[DFT-r2SCAN] Fe2(OH)3Cl in R-3m: volume = 11.1 Å³/atom; vs observed: Fe2(OH)3Cl (Pnma): volume 11.50 Å³/atom (293 K, diffraction)
[rev-vdW-DF2] Cu3OCl4 in P2/c: volume = 22.7 Å³/atom
[HSEsol] Na3PSe4 (sodium tetraselenophosphate) in P-43m: volume = 44.3 Å³/atom
[r2SCAN+rVV10] Ca2SnBr6 in P-3m1: volume = 32.7 Å³/atom
[DFT-r2SCAN] YMg2Ir3 in P-3m1: volume = 16.6 Å³/atom
[r2SCAN+U] LiMnCl3 in P6322: volume = 19.8 Å³/atom
[HSEsol] AlSi3As in Cc: volume = 21.3 Å³/atom
[DFT-r2SCAN] RuOs2B2 in I4/mmm: volume = 11.6 Å³/atom
[r2SCAN+rVV10] monoclinic tantalum(IV) telluride in C2/m, no spin: volume = 26.7 Å³/atom; vs observed: TaTe2 (C2/m): volume 26.32 Å³/atom (diffraction)
[DFT-r2SCAN] CaBeSiO4 in P1: volume = 11.0 Å³/atom
[r2SCAN+rVV10] AcFeSi in P4/nmm: volume = 22.2 Å³/atom
[DFT-r2SCAN] CaPt2Al in R-3m: volume = 20.1 Å³/atom
[DFT-PBEsol] PdPb2 in I4/mcm: volume = 22.9 Å³/atom; vs observed: volume 22.95 Å³/atom (diffraction)
[DFT-r2SCAN] AlMoF6 in R-3: volume = 12.3 Å³/atom
[DFT-r2SCAN] Na4IrO4 in Pmmm: volume = 15.0 Å³/atom
[r2SCAN+rVV10] NaHg3O3I in R-3: volume = 22.0 Å³/atom
[DFT-r2SCAN] RbNaBe2F6 in P-1: volume = 14.4 Å³/atom
[r2SCAN+rVV10] K2CuFeCl6 in P4/mnc: volume = 22.6 Å³/atom
[DFT-r2SCAN] Na(NH3)H in Cc: volume = 9.5 Å³/atom
[DFT-PBE] Y2AlGe2 in Immm: volume = 21.6 Å³/atom
[DFT-PBE] α-tungsten monocarbide: volume = 10.5 Å³/atom; vs observed: volume 10.38 Å³/atom (diffraction)
[r2SCAN+rVV10] Cs2LiSbF6 in P4/nmm: volume = 17.8 Å³/atom
[r2SCAN+rVV10] CsBiSiS4 in P21/c: volume = 27.9 Å³/atom; vs observed: volume 27.98 Å³/atom (153 K, diffraction)
[DFT-r2SCAN] Sm2V2O3S2 in I4/mmm: volume = 15.2 Å³/atom